First-principles data

r²SCAN gives C15 CaAl2 a volume of 21 Å³ per atom. Experiment gives it a volume of 21.49 Å³/atom (diffraction).
PBE gives B2 RuAl (space group Pm-3m) a volume of 14 Å³ per atom. In experiments on it, the volume is 13.39 Å³/atom (diffraction).
PBEsol predicts that Hf1 O6 Pb2 Sn1 (space group P4/mmm) has a formation energy of -2.1 eV per atom.
LAK predicts that Ge1 Ru1 Sc1 (space group P-62m) (biaxially strained by -2.4% in the (0001) plane) has a volume of 16 Å³ per atom.
PBEsol predicts that Ge1 Sb4 Sn1 Te8 (space group Cm) (under uniaxial strain of -1% in the [001] direction) has a calculated band gap of 0.0 eV.
MACE-MPA-0 (machine-learned potential) gives MgCdZnSe3 (space group P3m1) a shear modulus (Hill average) of 26.83 GPa, a Young's modulus (Hill average) of 70.58 GPa, an elastic constant C11 of 96.85 GPa, an elastic constant C12 of 52.11 GPa, an elastic constant C13 of 41.72 GPa and an elastic constant C33 of 108.3 GPa.
rev-vdW-DF2 predicts that ZrSn2S6 (space group C2/m) (-1.5% biaxial strain in the (001) plane) has an electron effective mass of 0.69 electron masses.
PBE+D3(BJ) predicts that Mo2 Re1 S8 Ti1 (space group P3m1) (biaxially strained by +2% in the (0001) plane) (remark: doubtful) has a density of states within about 0.4 eV of the Fermi level of 0.290 states/eV per atom and a spin polarisation near the Fermi level of 17.35 %.
r²SCAN gives N6 Sn1 Ti5 (space group C2/m) a density of states within about 0.4 eV of the Fermi level of 0.431 states/eV per atom.
RPBE gives Nb1 P1 S6 Sr1 (space group P312) (remark: doubtful: it includes the strain energy of another functional's geometry) a formation energy of -0.6 eV per atom.
r²SCAN predicts that Hf3TiO8 (space group P-43m) has a calculated smallest direct gap of 3.900 eV.
vdW-DF-cx predicts that Al1 Ga2 N3 (space group Cc) (biaxially strained by -1% in the (001) plane) has an electron effective mass of 0.21 electron masses.
AM05 predicts that Br6 K3 Mo1 (space group Fm-3m) has a magnetic moment of 0.3 μB per atom.
PBE gives Hg3 Mg5 S4 Se4 (space group R3m) a formation energy of -0.9 eV per atom.
PBE gives HfZr2TiSe8 (space group P-4m2) a volume of 24 Å³ per atom.
SevenNet-l3i5 (machine-learned potential) gives Cl2 K2 Na2 O1 (space group I4/mmm) a shear modulus (Hill average) of 8.00 GPa, a Young's modulus (Hill average) of 20.87 GPa, an elastic constant C11 of 31.00 GPa, an elastic constant C12 of 4.79 GPa, an elastic constant C13 of 12.52 GPa and an elastic constant C33 of 45.34 GPa.
PBE gives Fe1 P1 Ru1 (space group Amm2) (at the lattice parameters of FeCoP) a density of states within about 0.2 eV of the Fermi level of 0.729 states/eV per atom, a spin polarisation near the Fermi level of 48.27 % and a largest spin moment on one atom of 1.596 μB.
PBE gives a two-dimensional (2D) nanosheet of Cl1 P1 Pb1 V1 a calculated band gap of 0.0 eV.
HSE03 gives tetragonal palladium sulfide (external pressure of 12 GPa) a calculated band gap of 0.7 eV. Measurements on PdS (P42/m) at ambient pressure find a band gap of 1.6 eV.
optB88-vdW predicts that TiAl3 (titanium trialuminide) (space group Cmmm) (remark: without LO-TO splitting) has a highest zone-center phonon of 350 cm⁻¹.
LDA gives a two-dimensional (2D) nanosheet of FeBr2 (iron(II) bromide) a density of states within about 0.2 eV of the Fermi level of 0.863 states/eV per atom, a spin polarisation near the Fermi level of -99.99 % and a largest spin moment on one atom of 3.477 μB.
PBE gives Cr1 Nb3 O8 (space group Immm) a formation energy of -2.5 eV per atom.
PBE+U gives As2 Gd1 Rh2 (space group P4/nmm) a formation energy of -0.9 eV per atom.
HSE06@PBE predicts that a two-dimensional (2D) nanosheet of ordered AlSe0.5S0.5 has a calculated smallest direct gap of 3.543 eV.